DFT results

Q: What does GGA-PBEsol give for the (11$\bar{2}$0) surface of CsMnVCl$_{6}$ in P312 (9.5 Å thick film)?
A: The maximum site-projected spin moment is 4.430 μ_B.

Task: estimate the MACE-MPA-0 (machine-learned potential) result for the (110) surface of Fe3AlSi2 in P4/mmm (3.9 Å film).
Answer: surface energy 1.8 J m-2

Q: What does GGA-PBEsol give for an As-for-Si substitution in Al$_{2}$SiSe in I$\bar{4}$2d (substituted fraction x = 1/8)?
A: The substitution energy is -0.4 eV.

Q: What does HSE give for the (001) surface of YAuSi in Pnma (7.7 Å thick film)?
A: The calculated energy band gap is 0.0 eV.

Task: estimate the r²SCAN result for a neutral Al vacancy (next to 6 Ag and 6 Al) in Ag3Cu2Al3 in P3m1 (32-atom cell).
Answer: DOS within ~0.4 eV of E$_{F}$ 0.287 states/eV per atom

Task: estimate the HSE result for the (010) surface of TiW3 in Immm (4.4 Å film) (remark: doubtful: it includes the strain energy of another functional's geometry).
Answer: surface energy 3.2 J m-2

Task: estimate the HSE result for AgHg$_{2}$TlS$_{4}$ in I$\bar{4}$2m.
Answer: calculated maximum bandgap in the neighbourhood of the Fermi energy 0.509 eV and calculated E$_{LUMO}$ − E$_{HOMO}$ 0.509 eV

Q: What does HISS give for the (10$\bar{1}$0) surface of Mn$_{5}$Ir in P$\bar{6}$2m (11.3 Å thick film)?
A: The DOS within ~0.2 eV of E$_{F}$ is 0.478 states/eV per atom.

Task: estimate the HSE result for the (10$\bar{1}$1) surface of BaCa$_{2}$P$_{2}$ in P$\bar{3}$m1 (3.6 Å thick film).
Answer: calculated energy band gap 1.9 eV

Task: estimate the r²SCAN result for a Nb-for-Sn substitution in chalcopyrite zinc tin diarsenide (substituted fraction x = 1/8).
Answer: net magnetic moment of the simulation cell (spin only) 0.999 μ_B and maximum site-projected spin moment 0.682 μ_B

Q: What does DFT-LDA give for a Bi-for-Te substitution in K$_{2}$HgTe$_{2}$ in Ibam (substituted fraction x = 1/12) (remark: doubtful: it includes the strain energy of another functional's geometry)?
A: The substitution energy is 1.7 eV.

Task: estimate the PBEsol+DMFT result for palladium(IV) fluoride in Cmce.
Answer: calculated energy band gap 0.9 eV

Q: What does HSE06+D3(BJ) give for ErSeI in Pmmn (remark: not the ground state)?
A: The magnetic moment is 1.0 Bohr magnetons per atom.

Task: estimate the r2SCAN+D3(BJ) result for monoclinic distrontium silicate (remark: doubtful: it includes the strain energy of another functional's geometry).
Answer: E$_{f}$ -3.4 eV per atom
Experiment gives it a formation enthalpy of -2329 kJ/mol (monoclinic).

Task: estimate the MACE-MPA-0 (machine-learned potential) result for Zr$_{3}$Ir$_{2}$PdAl$_{3}$ in P$\bar{6}$2m.
Answer: E$_{f}$ -0.9 eV per atom

Task: estimate the MACE-MPA-0 (machine-learned potential) result for the (101) surface of Zr$_{4}$Cu$_{3}$ in I4/mmm (12.7 Å thick film).
Answer: surface energy 1.8 J m-2

Task: estimate the r²SCAN result for the (11-20) surface of LiSn3BiTe5 in R3m (8.8 Å film).
Answer: valence band maximum below the vacuum level 4.7 eV

Task: estimate the HSE result for the (10$\bar{1}$0) surface of Ta$_{2}$MoN$_{3}$ in P$\bar{6}$2m (13.4 Å thick film) (remark: doubtful: it includes the strain energy of another functional's geometry).
Answer: surface energy 2.9 J m-2

Task: estimate the r²SCAN result for PdAgF$_{6}$ in P$\bar{1}$.
Answer: unit-cell edge length a 4.984 Å, lattice parameter b 5.021 Å and lattice parameter c 10.11 Å
In experiments on it, a = 5.023, b = 5.085, c = 9.976 Å (powder, on the paper's own axes).

Task: estimate the vdW-DF2 result for a Se-for-Nb substitution in Ba$_{3}$SrNb$_{2}$O$_{9}$ in P$\bar{3}$m1 (substituted fraction x = 1/4).
Answer: net magnetic moment of the simulation cell (spin only) 1 μ_B and maximum site-projected spin moment 0.182 μ_B

Task: estimate the r2SCAN+D3(BJ) result for a neutral Mo-on-W antisite in WMoAs2Br2 in P3m1 (24-atom cell, from the pure elements).
Answer: formation energy -0.6 eV

Task: estimate the TM result for a neutral Sb vacancy defect in YCd$_{2}$SbO$_{6}$ in R3 (40-site supercell).
Answer: calculated maximum bandgap in the neighbourhood of the Fermi energy 1.071 eV and calculated E$_{LUMO}$ − E$_{HOMO}$ 0.243 eV

Q: What does HSEsol give for the (100) surface of AuCu2Zn in I-4m2 (5.6 Å film) (remark: doubtful: it includes the strain energy of another functional's geometry)?
A: The surface energy is 1.4 J m-2.

Q: What does GGA-PBEsol give for Ti3Ir2NiGaSi2 in Amm2?
A: The speed of sound (longitudinal, polycrystalline) is 5.858 km s⁻¹, the shear sound speed (polycrystalline) is 3.092 km s⁻¹ and the Debye temperature from elastic wave velocities is 428.6 K.